GGA-PBEsol run on cubic Zr4N (No. 221) finished: ΔE_f = -0.81 eV atom⁻¹
DFT-LDA run on orthorhombic Zn4CaSe4Te (No. 44) finished: volume = 25.3 Å^3/atom
r²SCAN run on NbTaCr (Imma) finished: ΔE_f = 0.14 eV atom⁻¹
GGA-PBEsol run on CaZrF6 (C2/m) finished: static dielectric constant κ = 5.8
DFT-LDA run on Mg2PtPd (P4/mmm) finished: volume = 14.8 Å^3/atom
PET-OMat-S (machine-learned potential) run on rhombohedral Lu3S2 (No. 166) finished: volume = 22.1 Å^3/atom
PET-OMat-S (machine-learned potential) run on tetragonal In3Ti2La (No. 123) (remark: doubtful: the cell is unstable against strain in DFT) finished: elastic constant C11 = 57.77 GPa, elastic constant C12 = 84.81 GPa, elastic constant C13 = 53.18 GPa, elastic constant C33 = 102.9 GPa, elastic constant C44 = 47.63 GPa
DFT-LDA run on tetragonal VO (No. 129) finished: volume = 8.4 Å^3/atom [experimental value: VO (Fm-3m): volume = 8.57 Å³/atom (diffraction)]
r²SCAN-L run on monoclinic TiPbO3 (No. 11) finished: volume = 15.3 Å^3/atom [experimental value: TiPbO3 (P4mm): volume = 12.63 Å³/atom (diffraction)]
HSE run on tetragonal VGeBi (No. 107) finished: electronic DOS in a window of about ±0.2 eV centered on the Fermi energy = 0.591 states/eV per atom, mean Fermi speed = 4.762 10⁵ m/s, Voigt–Reuss–Hill shear modulus = 43.56 GPa, E_VRH = 111.1 GPa, elastic constant C11 = 184.6 GPa, elastic constant C12 = 97.49 GPa
HSE run on hexagonal AuSrAs (No. 187), with the lattice vectors of SrAuP finished: electronic DOS in a window of about ±0.2 eV centered on the Fermi energy = 0.132 states/eV per atom
r²SCAN run on monoclinic MgLi2I4 (No. 12) finished: calculated E_gap = 3.82 eV
SevenNet-l3i5 (machine-learned potential) run on cubic SnZrBa2O6 (No. 225) (remark: doubtful: the cell and its end members may not have kept one structure) finished: excess enthalpy over a mechanical mixture of I4/mcm BaZrO3 and I4/mcm BaSnO3 = -26.43 meV atom⁻¹
PET-OMat-S (machine-learned potential) run on monoclinic PbHgSn4S2Te4 (No. 8) finished: K_0 = 16 GPa
GGA-PBEsol run on orthorhombic Cr2Ti2CN (No. 74) finished: volume = 10.4 Å^3/atom
HSE run on orthorhombic SnCa2O4 (No. 64) finished: calculated E_gap = 4.79 eV [experimental value: SnCa2O4 (Pbam): band gap = 5.05 eV]